Simulation summary

monoclinic Ti2HfO6 [C2/m]
functional: r²SCAN+U
volume: 11.5 Å³/atom

Al3BC [P63cm]
functional: DFT (r2SCAN)
volume: 12.0 Å³/atom

cubic AlNb6Ta [Pm-3]
functional: DFT (r2SCAN)
volume: 17.9 Å³/atom

Zr6Sb2N [Amm2]
functional: DFT (r2SCAN)
volume: 20.6 Å³/atom

monoclinic GaRhNi [C2/m]
functional: DFT (r2SCAN)
volume: 12.7 Å³/atom

orthorhombic AlInHgO4 [Imma]
functional: DFT (r2SCAN)
volume: 12.3 Å³/atom

Zr3Te [I-4]
functional: DFT (PBEsol)
volume: 22.2 Å³/atom

orthorhombic OsTaZr [Imma]
functional: DFT (r2SCAN)
volume: 18.4 Å³/atom

cubic SnPt7 [Fm-3m]
functional: DFT (r2SCAN)
volume: 15.8 Å³/atom

orthorhombic La2Ba2O5 [Cmce]
functional: hybrid DFT (HSE06)
volume: 17.3 Å³/atom

hexagonal In2RaP2 [P63/mmc]
functional: hybrid DFT (HSE06)
volume: 28.9 Å³/atom

hexagonal Co3Mo2Si [P63/mmc]
functional: DFT (PBEsol)
volume: 11.7 Å³/atom

monoclinic TiZrSe4 [P2/m]
functional: r²SCAN+D4
volume: 24.2 Å³/atom
experiment: volume 23.13 Å³/atom (diffraction)

orthorhombic InDy2Te [Cmcm]
functional: DFT (r2SCAN)
volume: 28.4 Å³/atom

cubic W31Ta [Fm-3m]
functional: DFT (r2SCAN)
volume: 15.9 Å³/atom

hexagonal AlFe3Nb2 [P63/mmc]
functional: DFT (r2SCAN)
volume: 13.9 Å³/atom

rhombohedral In7Zn8BP8S8 [R3m], ISPIN = 1
functional: B3LYP
volume: 22.9 Å³/atom

β-nickel diarsenate
functional: r²SCAN+U
volume: 11.6 Å³/atom
experiment: Ni2As2O7 (P1): volume 11.44 Å³/atom (295 K, diffraction)

monoclinic BeCd8Mg7Se8S8 [Cm]
functional: HSEsol
volume: 24.4 Å³/atom

trigonal Bi2Rb3I6Cl3 [P-3m1]
functional: r²SCAN+rVV10
volume: 41.1 Å³/atom

NiGe [P4/nmm]
functional: DFT (PBEsol)
volume: 12.8 Å³/atom
experiment: NiGe (Pnma): volume 13.40 Å³/atom (diffraction)

triclinic scandium digermanate [P-1]
functional: DFT (r2SCAN)
volume: 11.5 Å³/atom

tetragonal Ga2GeTe [I-42d]
functional: rev-vdW-DF2
volume: 27.2 Å³/atom

tetragonal Ti2MnO6 [P42/mnm]
functional: r²SCAN+U
volume: 10.1 Å³/atom